DFT results

Q: What does EAM (force field) give for monoclinic Co₂Pt₅Fe₃ [P2/m]?
A: The cell volume per atom is 12.8 A^3/atom.

Task: estimate the r2SCAN+D3(BJ) result for Nb2SnO6 [C2/c].
Answer: cell volume per atom 12.9 A^3/atom
In experiments on it, the volume is 12.87 Å³/atom (diffraction).

Task: estimate the MACE-MPA-0 (machine-learned potential) result for Li3Sb [Immm].
Answer: cell volume per atom 17.6 A^3/atom
Experiment gives Li3Sb (Fm-3m) a volume of 17.75 Å³/atom (diffraction).

Q: What does PET-OMAD-S (machine-learned potential) give for Cu2HgSnS2Se2 [P1]?
A: The cell volume per atom is 22.3 A^3/atom.

Task: estimate the r2SCAN result for monoclinic Sn₂Cs₄Br₃ClI₄ [C2/m].
Answer: cell volume per atom 45.8 A^3/atom

Task: estimate the LDA result for tetragonal Al₃ScAs₄S₁₆ [I-4].
Answer: cell volume per atom 22.3 A^3/atom

Q: What does PET-OMAD-S (machine-learned potential) give for SrAgAl3Ga3 [P4mm]?
A: The cell volume per atom is 20.0 A^3/atom.

Task: estimate the SevenNet-l3i5 (machine-learned potential) result for tetragonal MnSrBa₂S₄O₂ [I4/mmm].
Answer: cell volume per atom 22.7 A^3/atom

Task: estimate the PET-MAD-S 1.6 (machine-learned potential) result for monoclinic AlTa₂MoC₃ [Cm].
Answer: cell volume per atom 11.5 A^3/atom

Q: What does Stillinger-Weber (force field) give for monoclinic Zn₂Hg₄Se₃Te₂S [Cm]?
A: The cell volume per atom is 27.3 A^3/atom.

Q: What does r2SCAN+D3(BJ)-ATM give for CuNbO3 [P-1]?
A: The cell volume per atom is 12.1 A^3/atom.
In experiments on CuNbO3 (C2/m), the volume is 13.54 Å³/atom (diffraction).

Q: What does PBEsol give for BaSrCdPBi [Cmc21]?
A: The cell volume per atom is 31.5 A^3/atom.

Q: What does EAM (force field) give for monoclinic Cu₆Ni₃CoPt₂ [Cm]?
A: The cell volume per atom is 11.6 A^3/atom.

Task: estimate the r2SCAN+SOC result for orthorhombic Sn₃GaIn₂Ag₂ [C222].
Answer: cell volume per atom 23.3 A^3/atom

Q: What does MACE-MPA-0 (machine-learned potential) give for hexagonal Zr₃O [P6₃22]?
A: The cell volume per atom is 18.3 A^3/atom.
When Zr3O (R-3c) is measured, the volume is 17.83 Å³/atom (diffraction).

Q: What does PBEsol give for tetragonal PdCoLaP₂ [P4/nmm]?
A: The cell volume per atom is 15.7 A^3/atom.

Task: estimate the r2SCAN result for tetragonal Mo₂W₂Cr₂VTa [P-4m2].
Answer: cell volume per atom 14.6 A^3/atom

Q: What does LDA give for In4Se5S3 [Cm]?
A: The cell volume per atom is 23.5 A^3/atom.

Task: estimate the r2SCAN+rVV10 result for tetragonal GaNi₇P₂ [I4/mmm].
Answer: cell volume per atom 11.3 A^3/atom

Q: What does HISS give for tetragonal Pd₈TeS [P-4]?
A: The cell volume per atom is 15.8 A^3/atom.

Q: What does PBEsol give for VHfTaO6 [P42nm]?
A: The cell volume per atom is 11.4 A^3/atom.

Task: estimate the LDA result for monoclinic Si (silicon) [P2₁/m].
Answer: cell volume per atom 20.1 A^3/atom
Experimentally, Si (Fd-3m) has a volume of 20.02 Å³/atom (300 K, diffraction).

Task: estimate the SCAN+rVV10 result for BiI2Br [P1].
Answer: cell volume per atom 40.7 A^3/atom

Q: What does PBEsol give for TaPt [Cmcm]?
A: The cell volume per atom is 16.3 A^3/atom.